B2 PdCu (Pm-3m)
functional: r2SCAN
energy of formation: -0.13 eV/atom
experiment: formation enthalpy -25.3 kJ/mol

InAsS (No. 11)
functional: LDA
lowest optical phonon at the zone centre (negative if imaginary): 34.11 cm⁻¹

YGaAl$_{3}$N$_{5}$ (No. 44), +1% biaxial strain in the (100) plane
functional: r2SCAN
static permittivity: 10.4

Ruddlesden-Popper Sr$_{2}$TiO$_{4}$, +3.6% shear strain between [110] and [001]
functional: PBEsol
calculated band gap: 2.00 eV
experiment: unstrained Sr2TiO4 (I4/mmm): band gap 3.5 eV (powder, UV-Vis against BaSO4)